SiO₂ in Pnma was studied in PET-OMat-S (machine-learned potential), where its volume per atom equals 12.0 Å³/atom. Experimentally, SiO2 (P3221) has a volume of 12.57 Å³/atom (diffraction).